Computed values

Task: estimate the HSE06 result for Cd3ZnS3Te in P3m1 (3 GPa).
Answer: calculated smallest direct gap 0.668 eV

Q: What does B3LYP give for Sn2NiF6 in P-3 (FM ordering)?
A: The calculated band gap is 4.5 eV.

Task: estimate the CHGNet 0.3.0 (machine-learned potential) result for HgZn3S4 in P3m1 (biaxially strained by -2% in the (0001) plane).
Answer: energy relative to the unstrained cell 5.204 meV/atom and mean in-plane stress, positive in tension -1.928 GPa

Task: estimate the GLLB-SC result for Al3N2As in Cmc21 (+1.5% biaxial strain in the (001) plane).
Answer: mean electron mass 0.38 electron masses

Task: estimate the r²SCAN+D3(BJ) result for CdPbO2 in Pmm2 (at 8 GPa).
Answer: mean electron mass 0.40 electron masses

Q: What does r2SCAN give for MgCd5ZnTe7 in R3m?
A: The hole mass (harmonic mean over directions) is 0.275 m_e.

Q: What does optB88-vdW give for CaYSeS in P4mm?
A: The energy of formation is -2.2 eV per atom.

Task: estimate the SevenNet-0 (machine-learned potential) result for Pb2HfNbO6 in Fm-3m.
Answer: volume 14 Å³ per atom

Measurements on NaCl (Fm-3m) find a volume of 21.99 Å³/atom (293 K, diffraction).
Q: What does PBEsol give for NaCl in R3m?
A: The volume is 29 Å³ per atom.

Q: What does HSE06 give for Ir2Si in Fm-3m?
A: The calculated band gap is 0.0 eV.

Task: estimate the r2SCAN result for Sn4N5 in C2/m.
Answer: volume 14 Å³ per atom

As measured, unstrained CdAs2 (I4122) has a band gap of 0.99 eV (300 K, optical absorption).
Q: What does HSE06 give for CdAs2 in I4_122 (biaxially strained by +2% in the (110) plane)?
A: The calculated band gap is 0.8 eV.

Q: What does r²SCAN-L give for VPt3Zn2 in P4/mmm?
A: The volume is 14 Å³ per atom.

Task: estimate the SCAN+rVV10 result for TmMn2Ge2 in I4/mmm.
Answer: net moment 1.3 μB per atom

Task: estimate the WC result for Sr6In2O in Fm-3m.
Answer: density of states within about 0.2 eV of the Fermi level 1.208 states/eV per atom

Task: estimate the HSE03 result for Ag5Al2 in I4/mmm.
Answer: volume 17 Å³ per atom

Task: estimate the mBEEF result for PbHg2ZnS4 in R3m.
Answer: mean electron mass 0.18 electron masses

Task: estimate the LDA result for Ti3SnO8 in P2 (+1.5% uniaxial strain along [100], other dimensions held).
Answer: calculated smallest direct gap 2.365 eV

Task: estimate the r2SCAN result for CrO in P4_2/mmc (remark: not the ground state).
Answer: density 4.831 g/cm³, mean distance to the nearest neighbour 1.989 Å, lattice constant a 2.973 Å, lattice constant c 5.289 Å and mean distance from the Cr site to its 4 nearest neighbours 1.989 Å

Task: estimate the LDA result for NaBrF2 in R-3m (-1.2% biaxial strain in the (0001) plane).
Answer: calculated smallest direct gap 1.348 eV

Task: estimate the optB88-vdW result for ZrNi3Ge2Si2 in Pm.
Answer: density of states within about 0.2 eV of the Fermi level 0.392 states/eV per atom

Task: estimate the MACE-MPA-0 (machine-learned potential) result for Rh6MnCuGa8 in I4/mmm.
Answer: shear modulus (Hill average) 45.12 GPa, Young's modulus (Hill average) 122.7 GPa, elastic constant C11 221.2 GPa, elastic constant C12 94.52 GPa, elastic constant C13 126.3 GPa and elastic constant C33 171.5 GPa

Q: What does GW (G₀W₀@r²SCAN) give for Ge2SeTe in Cm (biaxially strained by -1.5% in the (001) plane)?
A: The calculated band gap is 0.6 eV.

Task: estimate the HSE12s+SOC result for Ni4Al5 in P-1.
Answer: calculated band gap 0.0 eV